Calculated properties

When tetragonal Ta₄Re (space group No. 87) is calculated with DFT (r2SCAN), the length of lattice vector a is 7.360 Å, the c is 3.194 Å, the mass density is 17.46 g cm⁻³, the mean NN distance is 2.763 Å, the shortest bond length from Ta to its first coordination sphere is 2.763 Å and the distance from tantalum to the furthest atom in its first coordination sphere is 3.367 Å.
When Hg2NCl (space group P63/mmc) is calculated with hybrid DFT (HSE06), the me* is 0.35 m_0.
Experiment gives unstrained Cu2ZnGeS4 (stannite, I-42m) a band gap of 2.25 eV (300 K, direct). We ran hybrid DFT (HSE06) on stannite Cu2ZnGeS4 (space group I-42m) (+3% shear strain between [001] and [100]) and found that its calculated direct band gap is 1.671 eV and its median photon energy hν for optical transitions is 6.378 eV.
We ran PET-OMat-S (machine-learned potential) on trigonal Hf₃Ti₃CN₂ (space group No. 157) and found that its enthalpy of formation is -1.1 eV per atom.
We ran DFT (r2SCAN) on monoclinic Sc₄H₁₁F (space group No. 8) and found that its mass density is 2.821 g cm⁻³, its mean NN distance is 1.972 Å, its length of lattice vector a is 13.90 Å, its length of lattice vector b is 3.322 Å, its c is 5.913 Å and its conventional unit cell angle β is 115.1 °.
We ran hybrid DFT (HSE06) on monoclinic TiSi₂O₆ (space group No. 5) (+1.2% uniaxial strain along [010]) and found that its calculated direct band gap is 6.096 eV.
When monoclinic SbB₃N₄ (space group No. 8) (on the lattice of AlB3N4) is calculated with hybrid DFT (HSE06), the calculated VBM–CBM gap is 1.0 eV.
We ran MACE-MPA-0 (machine-learned potential) on PbCrF6 (space group I4/m) (remark: doubtful; without LO-TO splitting) and found that its highest optical phonon frequency at Γ is 460 1/cm.
When trigonal C₉Si₇ (space group No. 156) is calculated with DFT (LDA) (remark: doubtful: it includes the strain energy of another functional's geometry), the enthalpy of formation is 0.5 eV per atom.
When rhombohedral Y₈GaSb₃Te₄ (space group No. 166) is calculated with MACE-MPA-0 (machine-learned potential), the softest optical mode frequency at q = 0 (negative if unstable) is 52.03 1/cm.
We ran DFT (r2SCAN) on orthorhombic SrAu₂B₂ (space group No. 70) and found that its mass density is 9.680 g cm⁻³, its mean NN distance is 2.377 Å, its length of lattice vector a is 5.957 Å, its length of lattice vector b is 10.46 Å, its c is 11.08 Å and its ⟨d⟩ from the Au site to its 4 NNs is 2.219 Å.
When orthorhombic WMoIr₂Co₄ (space group No. 38) (-0.5% biaxial strain in the (001) plane) is calculated with MACE-MPA-0 (machine-learned potential), the mean atomic volume is 13 Å3/atom.
When Al3Y3AgCuHg (space group P-6) is calculated with DFT (LDA), the electronic DOS in a window of about ±0.2 eV centered on the Fermi energy is 0.499 states/eV per atom.
We ran DFT-PBEsol on Gd3SnS (space group Pm-3m) and found that its enthalpy of formation is -1.0 eV per atom.
We ran PET-MAD-S 1.6 (machine-learned potential) on tetragonal V₃Zn₂ (space group No. 139) (+1.5% uniaxial strain along [110], other dimensions held) and found that its strain energy is 1.643 meV per atom and its axial stress under uniaxial loading (tensile positive) is 2.384 GPa.
We ran DFT-PBEsol on SrBi3Fe3TiO12 (space group R3) (remark: doubtful) and found that its mean atomic volume is 12 Å3/atom.
Experimentally, unstrained PbWO4 (I41/a) has a = 5.445, c = 12.05 Å (diffraction) and a density of 8.235 g/cm³ (specific gravity). We ran hybrid DFT (HSE06) on scheelite-type PbWO4 (space group I41/a) (+1% uniaxial strain along [001]) and found that its length of lattice vector a is 5.487 Å, its c is 12.23 Å, its mass density is 8.205 g cm⁻³, its mean NN distance is 1.930 Å, its shortest bond length from O to its first coordination sphere is 1.786 Å and its distance from oxygen to the furthest atom in its first coordination sphere is 1.786 Å.
When ZrCo2Ge3 (space group I4/mmm) is calculated with DFT (r2SCAN), the mass density is 7.802 g cm⁻³, the mean NN distance is 2.377 Å, the length of lattice vector a is 3.916 Å, the c is 23.71 Å and the first-shell ⟨d⟩ at the Co site is 2.297 Å.
We ran TM on cubic Ti₃HfO (space group No. 221) and found that its enthalpy of formation is -1.1 eV per atom.
When hexagonal ScPd₆Ge₂ (space group No. 189) (on the lattice of ScPd6Sn2) is calculated with DFT-PBEsol, the bulk modulus is 102 GPa.
When rhombohedral Ba₂BiBr (space group No. 166) (on the lattice of Ba2BiI) is calculated with hybrid DFT (HSE06), the calculated direct band gap is 1.547 eV, the Hill shear modulus is 7.13 GPa, the Young's modulus (Voigt–Reuss–Hill average) is 18.30 GPa, the single-crystal elastic constant C11 is 30.77 GPa, the single-crystal elastic constant C12 is 10.70 GPa and the single-crystal elastic constant C13 is 6.74 GPa.
When rhombohedral MgCd₄SeTe₄ (space group No. 160) is calculated with DFT (LDA), the calculated VBM–CBM gap is 0.4 eV.
When cubic V₂CrMn (space group No. 225) is calculated with DFT (r2SCAN), the single-crystal elastic constant C44 is 75.18 GPa, the VRH Poisson's ratio is 0.314, the longitudinal wave velocity of the polycrystalline aggregate is 7.298 km s⁻¹, the vt (polycrystal) is 3.800 km s⁻¹ and the ΘD (elastic) is 554.8 K.
We ran GW (G₀W₀@HSE06) on Mg5SSe4 (space group Immm) and found that its calculated direct band gap is 3.383 eV.
When triclinic H₃Se₂ (space group No. 1) (at 2 GPa) is calculated with B3LYP, the calculated direct band gap is 4.044 eV.
When wurtzite cadmium sulfide (+3% shear strain between [0001] and [11-20]) is calculated with Stillinger-Weber (force field), the strain energy is 2.725 meV per atom and the τ is 1.188 GPa.
When monoclinic CaSbO₃ (space group No. 12) (on the lattice of SrSbO3) is calculated with hybrid DFT (HSE06), the mean NN distance is 2.131 Å and the ⟨d⟩ from the Ca site to its 5 NNs is 2.463 Å.
In experiments on unstrained Mn2B (I4/mcm), the volume is 9.29 Å³/atom (diffraction). When tetragonal dimanganese boride (space group No. 140) (+3% uniaxial strain along [100]) is calculated with BEEF-vdW, the mean atomic volume is 9 Å3/atom.
When KFeAlH6 (space group P312) is calculated with HSEsol (remark: doubtful), the hole effective mass (harmonic mean over directions) is 9.100 m_0.
When C4H5N2O3P (space group P21/c) (at 1 GPa) is calculated with DFT (LDA), the calculated direct band gap is 2.168 eV.
When kotulskite (PdTe) (space group P63/mmc) is calculated with DFT-PBEsol, the single-crystal elastic constant C13 is 86.07 GPa, the single-crystal elastic constant C33 is 174.1 GPa, the single-crystal elastic constant C44 is 21.27 GPa, the VRH Poisson's ratio is 0.405, the longitudinal wave velocity of the polycrystalline aggregate is 4.010 km s⁻¹ and the vt (polycrystal) is 1.603 km s⁻¹.
When monoclinic lithium orthovanadate (space group No. 13) is calculated with DFT-PBEsol, the hole effective mass (harmonic mean over directions) is 1.341 m_0.